How well do first-principles methods describe C22H14N4O4 (P-1)?

Volume: calculated: r2SCAN+rVV10 10.1 Å³/atom | experiment: 10.57 Å³/atom (133 K, diffraction)